According to r2SCAN meta-GGA, BeSiN2 (P-4m2) has a D_calc of 3.27 g cm⁻³, an energy relative to competing phases of 9 meV atom⁻¹ and a cohesive energy of 5.90 eV/atom. As measured, BeSiN2 (wurtzite, P63mc) has a density of 3.24 g/cm³ (calculated from lattice parameters, X-ray). At the r2SCAN meta-GGA level, Ba3CaF8 (Pm-3m) shows an electronic dielectric constant of 2.27, a minimum optical vibrational frequency of 74 cm-1 and a highest vibrational frequency of 369 cm-1. According to DD-r²SCANH with spin-orbit coupling, zincospiroffite (Zn2Te3O8) has an Eg^dir − Eg (DD-r2SCANH) of 0.08 eV. At the HSE06 hybrid DFT level, rhombohedral GeSe (R3m) shows a calculated Eg of 0.67 eV. When GeSe (Pnma) is measured, the band gap is 1.13 eV (single crystal, room-temperature absorption). According to r2SCAN meta-GGA, Cd(OH)F (Pmn21) has an ε∞ (r2SCAN) of 2.91. At the HSE06 hybrid DFT level, NH4F (P63mc) shows a calculated lowest direct bandgap of 8.12 eV. At the r²SCAN, of the electrons alone level, Pb5Te3I4 (P-1) shows a birefringence δ of 0.477 and a refr. index of 3.231. At the a calculation of the electrons' pair interaction (RPA screening on LDA's bands) level, InPb3 (Pm-3m) shows a Fermi-surface-averaged screened Coulomb interaction μ of 0.24.